DFT results

When unstrained MgTe (F-43m) is measured, the band gap is 3.6 eV. We ran DFT-PBEsol on B8 magnesium telluride (+3% biaxial strain parallel to (11-20), zero out-of-plane strain) and found that its calculated direct band gap is 1.641 eV. We ran DFT-HSE06 on Mg2Cd2HgTe5 [Imm2] and found that its calculated direct band gap is 1.809 eV. When Fe7Al2 [P-3m1, #164] is calculated with MACE-MPA-0 (machine-learned potential), the Voigt–Reuss–Hill shear modulus is 81.28 GPa, the E_Hill is 210.9 GPa, the elastic tensor component C11 is 307.3 GPa, the elastic tensor component C12 is 119.1 GPa, the elastic tensor component C13 is 92.84 GPa and the elastic tensor component C33 is 336.8 GPa. We ran DFT-r2SCAN on MgGaAlSeSTe2 [P1, #1] (biaxially strained by +1% in the (010) plane) and found that its V/N is 29 Å^3/atom. When LaMoN3 [Ama2, #40] (in the unit cell of YMoN3) is calculated with DFT-HSE06 (remark: without LO-TO splitting), the highest-frequency Γ mode without LO–TO splitting is 1003 cm-1. When Cs2AgRhF6 [Fm-3m, #225] is calculated with r²SCAN-L, the electron band mass is 1.02 m_e. We ran r²SCAN+D3(BJ)-ATM on BaSrLa2Au8 [Immm] and found that its DOS within ~0.4 eV of E_F is 0.546 states/eV per atom. When Sr2AlO3H [I4mm] is calculated with DFT (LDA), the ε_∞ (isotropic average) is 3.886, the long-wavelength refractive index n_∞ averaged over polarisation directions is 1.971 and the extraordinary minus ordinary refractive index is 0.025. When InAlPAs [Pmm2, #25] (+1.5% uniaxial strain parallel to [001]) is calculated with GFN1-xTB (tight binding), the V/N is 24 Å^3/atom. When LaScNi2Sn2 [P-3m1, #164] (2 GPa) is calculated with DFT-HSE06 (remark: without LO-TO splitting), the highest-frequency Γ mode without LO–TO splitting is 240 cm-1. When RbCl2F [P4/mmm, #123] (+0.5% uniaxial strain parallel to [100]) is calculated with vdW-DF-C09, the V/N is 26 Å^3/atom. We ran r²SCAN+D4 on Li2InGaSe4 [I-4, #82] (1.5 GPa) and found that its calculated electronic band gap is 2.5 eV. We ran DFT-r2SCAN on Ca2Mg2SnGe [Imma, #74] (remark: doubtful: the gap is so narrow that the bands may be inverted) and found that its orientationally averaged effective hole mass (harmonic average) is 0.261 m_e. When Mg3InN [Pm-3m, #221] is calculated with DFT-r2SCAN, the lattice parameter a is 4.352 Å, the density ρ is 4.064 g cm⁻³ and the mean nearest-neighbor separation is 2.356 Å. When Cu3Al5 [Cmm2, #35] is calculated with DFT-PBEsol, the V/N is 14 Å^3/atom. We ran DFT-r2SCAN on SnSi2 [I-4m2] (-1% biaxial strain in the (001) plane) and found that its lattice parameter a is 4.066 Å, its length of lattice vector c is 17.65 Å, its density ρ is 3.980 g cm⁻³, its mean nearest-neighbor separation is 2.483 Å, its minimum distance from Si to its nearest neighbors is 2.407 Å and its distance from silicon to the furthest atom in its first coordination sphere is 2.569 Å. We ran DFT-HSE06 on GaAsSiO [P4/nmm] and found that its DOS within ~0.2 eV of E_F is 0.149 states/eV per atom. We ran r²SCAN+rVV10 on AlBN2 [Pm] (at 5 GPa) and found that its distance from aluminum to the furthest atom in its first coordination sphere is 1.952 Å and its volume change is -4.829 %. When Hf2NbCN [R3m, #160] is calculated with SCAN (remark: doubtful: it includes the strain energy of another functional's geometry), the enthalpy of formation is -1.2 eV atom⁻¹. When pyrite-type palladium diarsenide is calculated with DFT-HSE06, the calculated electronic band gap is 0.0 eV. When MgZn4S3Se2 [R3m] (+3.6% uniaxial strain along [1-100], other dimensions held) is calculated with GW (G0W0@r²SCAN), the calculated electronic band gap is 2.8 eV. We ran DFT-HSE06 on Sc4BSe3 [Cmmm] and found that its DOS within ~0.2 eV of E_F is 0.238 states/eV per atom. When Au2AgZn4 [R-3m, #166] is calculated with PET-MAD-S 1.6 (machine-learned potential), the Voigt–Reuss–Hill shear modulus is 19.25 GPa, the E_Hill is 53.84 GPa, the elastic tensor component C11 is 129.9 GPa, the elastic tensor component C12 is 86.37 GPa, the elastic tensor component C13 is 65.49 GPa and the elastic tensor component C33 is 110.2 GPa. When HfTi2V6Mn3 [Immm] (-1.2% biaxial strain in the (001) plane) is calculated with DFT-PBEsol (remark: without LO-TO splitting), the highest-frequency Γ mode without LO–TO splitting is 308 cm-1.